Simulation summary

crystal & space group & case & theory & remark & result & observed \\
\hline
monoclinic ordered Cd₀.₅Zn₀.₅O & No. 8 & - & r²SCAN & - & lattice constant a 12.50 Å; lattice constant b 3.401 Å; lattice constant c 8.179 Å; density 6.210 g/cm³; mean distance to the nearest neighbour 2.027 Å; β of the conventional cell 104.4 ° & - \\
trigonal ordered SnS₁.₅Se₀.₅ & No. 156 & - & GGA-PBE & - & theoretical band gap 0.80 eV & - \\
tetragonal Ni₃V & No. 139 & lattice fixed to that of VPd₃ & GGA-PBE & - & net moment 0.00 μB/atom & - \\
orthorhombic Ba₂Co₃LaO₇ & No. 47 & - & GGA-PBEsol & - & density of states within about 0.4 eV of the Fermi level 0.645 states/eV per atom; spin polarisation near the Fermi level -71.38 %; largest spin moment on one atom 2.031 μB & - \\
hexagonal MoO₂S₂W & No. 187 & 2 GPa & PBE+D3(BJ) & - & theoretical band gap 0.00 eV & - \\
rhombohedral CaGe₂MgSi₂ & No. 160 & - & GGA-PBEsol & - & density of states within about 0.2 eV of the Fermi level 0.210 states/eV per atom & - \\
monoclinic HgPSe₃ & No. 12 & - & PBE+D3(BJ) & - & volume 25.1 Å³/atom & HgPSe3 (C2/c): volume = 25.06 Å³/atom (diffraction) \\
cubic Co₂GeNi & No. 225 & - & WC & - & density of states within about 0.2 eV of the Fermi level 1.300 states/eV per atom; mean Fermi velocity 2.242 10⁵ m/s; spin polarisation near the Fermi level -56.15 %; largest spin moment on one atom 0.935 μB & - \\
monoclinic rubidium molybdate & - & uniaxial strain ∥ [100]: +1.5% & GGA-PBE & - & hole mass (harmonic mean over directions) 4.269 m_e; uniaxial stress, positive in tension 0.436 GPa & - \\
beta-lead(IV) oxide & No. 136 & - & DFT-LDA & - & lowest optical phonon at the zone centre (negative if imaginary) -86.76 cm⁻¹ & - \\
rhombohedral C₁₀GeSi₈Sn & No. 160 & - & GGA-PBEsol & - & energy of formation -0.03 eV/atom & - \\
trigonal Li₁₃Sn₅ & No. 164 & uniaxial strain ∥ [11̄00]: +0.8% & r²SCAN & - & lattice constant a 4.712 Å; lattice constant c 17.04 Å; density 3.484 g/cm³; mean distance to the nearest neighbour 2.800 Å; shortest distance from Li to its first shell of neighbours 2.764 Å; longest distance from Li to its first shell of neighbours 3.417 Å & unstrained Li13Sn5 (P-3m1): a = 4.7, c = 17.12 Å (diffraction), density = 3.46 g/cm³ \\
rhombohedral ordered Mg₀.₂Zn₀.₈O & No. 160 & - & rigid-ion Morse (force field) & - & elastic constant C44 31.42 GPa & - \\
tetragonal CaFe₉Si₂ & No. 141 & - & GGA-PBE & - & largest spin moment on one atom 2.290 μB & - \\
monoclinic GaN₄ScY₂ & No. 10 & lattice fixed to that of Y₂ScInN₄ & GGA-PBEsol & without LO-TO splitting & top optical phonon 570 cm-1 & - \\
rock salt niobium mononitride & - & 8 GPa & GGA-PBE & - & volume 10.5 Å³/atom & NbN (Fm-3m) at ambient pressure: volume = 10.50 Å³/atom (diffraction) \\